Simulation summary

Within DFT-r2SCAN, cubic LiLaHfTiO6 (F-43m) is found to have a volume per atom of 12.5 A^3/atom.

hexagonal MnFeGe2 (P6/mmm) was studied in PET-OMat-S (machine-learned potential), where its volume per atom equals 14.8 A^3/atom.

Within PBE+U, Li2MnF5 (C2/c) is found to have a volume per atom of 11.1 A^3/atom. As measured, it has a volume of 10.62 Å³/atom (diffraction).

Within PBE+D3, rhombohedral BiSb (bismuth antimonide) (R3m) is found to have a volume per atom of 33.1 A^3/atom.

rhombohedral PdNiSi4 (R-3m) was studied in DFT-PBEsol, where its volume per atom equals 14.5 A^3/atom.

Within DFT (LDA), cubic MnTe (manganese(II) telluride) (Fm-3m) (remark: not the ground state) is found to have a volume per atom of 20.2 A^3/atom. When MnTe (P63/mmc) is measured, the volume is 25.25 Å³/atom (diffraction).

hexagonal CoPdSi (P-62m) (NSP calculation) was studied in DFT (LDA), where its volume per atom equals 11.9 A^3/atom.

Within Stillinger-Weber (force field), rhombohedral ordered Cd0.6Hg0.4S0.6Se0.4 (R3m) ((0001) plane strained biaxially by -1%) is found to have a volume per atom of 25.7 A^3/atom.